Calculated properties

According to BEEF-vdW, Co in R-3m has a cell volume per atom of 11.0 Å3/atom. In experiments on Co (Fm-3m), the volume is 11.17 Å³/atom (diffraction). According to CHGNet 0.3.0 (machine-learned potential), Pt2CoRu5Al8 in I4/mmm (+1% isotropic strain within the (100) plane) has an energy difference ΔE with respect to the unstrained lattice of 1.742 meV/atom and an average in-plane stress (tensile positive) of 2.045 GPa.